Computed values

PBEsol+D3 run on CdCl2 [R-3m] finished: atomic volume = 24 A^3/atom; vs experiment: volume 24.94 Å³/atom (diffraction)
DFT-PBEsol run on CdGeSn4S3Se3 [P2/m] finished: atomic volume = 24 A^3/atom
rigid-ion Morse (force field) run on Sr2Ca2Al6O13 [Fmm2] finished: atomic volume = 15 A^3/atom
PET-OMAD-S+D3(BJ) (machine-learned potential) run on tiemannite (mercury selenide) finished: atomic volume = 28 A^3/atom; vs experiment: volume 28.15 Å³/atom (diffraction)
MACE-MPA-0 (machine-learned potential) run on BaSr2Sn3O9 [P-3m1] finished: atomic volume = 14 A^3/atom
SevenNet-0 (machine-learned potential) run on SnGe3 [R3m] finished: atomic volume = 27 A^3/atom
PET-OMat-S+D3(BJ) (machine-learned potential) run on rocksalt cadmium sulphide finished: atomic volume = 20 A^3/atom; vs experiment: CdS (F-43m): volume 24.81 Å³/atom (diffraction)
rigid-ion Morse (force field) run on anatase-type tin dioxide finished: atomic volume = 13 A^3/atom; vs experiment: SnO2 (P42/mnm): volume 11.91 Å³/atom (diffraction)
DFT-r2SCAN run on germanium (Ge) finished: atomic volume = 23 A^3/atom; vs experiment: volume 22.64 Å³/atom (298 K, diffraction)
BKS (force field) run on quartz (silica) [P3221] finished: atomic volume = 13 A^3/atom; vs experiment: volume 12.56 Å³/atom (298 K, diffraction)
MACE-MPA-0 (machine-learned potential) run on HfZr3O8 [I-42m] finished: atomic volume = 12 A^3/atom
PET-OMat-S (machine-learned potential) run on hieratite (potassium fluorosilicate) finished: atomic volume = 16 A^3/atom; vs experiment: volume 14.95 Å³/atom (298 K, diffraction)
DFT-PBEsol run on W2MoSi6 [C222] finished: atomic volume = 13 A^3/atom
DFT-PBEsol run on thorutite (thorium titanate) finished: atomic volume = 13 A^3/atom; vs experiment: volume 12.86 Å³/atom (diffraction)
PBE+D3(BJ) run on TaTe2 [P63mc] finished: atomic volume = 25 A^3/atom; vs experiment: TaTe2 (C2/m): volume 26.32 Å³/atom (diffraction)
DFT-r2SCAN run on nickel disilicide (NiSi2) [I4/mcm] finished: atomic volume = 12 A^3/atom; vs experiment: NiSi2 (Fm-3m): volume 13.17 Å³/atom (diffraction)